compound  space group  system  lab value  functional  remark  result
GeSeTe  I2_12_12_1  -  -  MS2  -  theoretical direct gap Eg,dir 1.228 eV
ordered MgS0.5Te0.5  Pmc2_1  -  -  AM05  -  theoretical direct gap Eg,dir 2.215 eV
ordered Ga0.625Al0.375Te0.125Se0.875  P3m1  at p = 3 GPa  -  HSE06+D3  -  theoretical direct gap Eg,dir 1.560 eV; hole effective mass mh* harmonically averaged over directions 0.276 mₑ
ordered LiIn0.5Al0.5STe0.5Se0.5  P1  -  -  DFT (PBEsol)  -  theoretical direct gap Eg,dir 2.085 eV
Co4LaNaO8  F-43m  -  -  DFT (PBEsol)  -  theoretical direct gap Eg,dir 0.989 eV
In5CuS4Se4  P-42m  -  -  hybrid DFT (HSE06)  -  theoretical direct gap Eg,dir 1.409 eV
rock-salt KBr  -  -  band gap = 7.4 eV  DD-RSH-CAM  -  theoretical direct gap Eg,dir 7.635 eV
Na2LiSbS4  I-4  -  -  DFT (LDA)  -  theoretical direct gap Eg,dir 2.045 eV
C12H14Cl2N2O8  P-1  at p = 1.5 GPa  -  rVV10  -  theoretical direct gap Eg,dir 3.231 eV
C7H8Cl2O4  C2  at p = 2 GPa  -  HSE06+D3  -  theoretical direct gap Eg,dir 5.268 eV
HgAgF3  Pm-3m  -  -  hybrid DFT (HSE06)  doubtful  theoretical direct gap Eg,dir 4.092 eV
ordered SrTe0.75S0.25  Pm-3m  -  -  HSE06@PBE  -  theoretical direct gap Eg,dir 2.695 eV
Hf3Se4Te2  C2/m  -  -  HSE06+D3(BJ)  -  theoretical direct gap Eg,dir 0.798 eV
C20H12Br2N4O4  Cc  -  -  HSE06+D3(BJ)  -  theoretical direct gap Eg,dir 2.296 eV
C4H10N2O4  P2_12_12_1  biaxially strained by -1.5% in the (001) plane  unstrained C4H10N2O4 (P212121): optical gap = 5.1 eV (single crystal, UV-vis absorbance and diffuse reflectance edge)  DD-RSH-CAM  -  theoretical direct gap Eg,dir 9.766 eV
AlGa6Sb3As4  Imm2  -  -  DFT (r2SCAN)  -  theoretical direct gap Eg,dir 0.463 eV
Ag2BaSiTeS2Se  P1  -  -  hybrid DFT (HSE06)  -  theoretical direct gap Eg,dir 1.405 eV
In2CdSe4  P-42m  at the lattice parameters of MgIn2Se4  unstrained In2CdSe4 (α, P-42m): smallest direct gap = 1.64 eV (optical absorption)  B3LYP  -  theoretical direct gap Eg,dir 1.956 eV
C6H9BrN2Se2  C2/c  -  -  HSE06+D3  -  theoretical direct gap Eg,dir 3.369 eV
ordered In0.875Ga0.125P0.25As0.75  Pmm2  biaxially strained by +2% in the (001) plane  -  B3LYP  -  theoretical direct gap Eg,dir 0.585 eV
BiBa2H  P4/nmm  -  -  hybrid DFT (HSE06)  -  theoretical direct gap Eg,dir 1.158 eV; GH 20.68 GPa; polycrystalline Young's modulus (Hill) 50.29 GPa; second-order elastic constant C11 55.96 GPa; second-order elastic constant C12 17.62 GPa; second-order elastic constant C13 11.32 GPa
ordered Ga0.25Al0.75P  Pmm2  -  -  hybrid DFT (HSE06)  -  theoretical direct gap Eg,dir 2.295 eV
MgZn4S3Se2  Imm2  -  -  RS-DDH  -  theoretical direct gap Eg,dir 3.200 eV
CdMg2Zn2SeTe4  Cm  -  -  hybrid DFT (HSE06)  -  theoretical direct gap Eg,dir 1.715 eV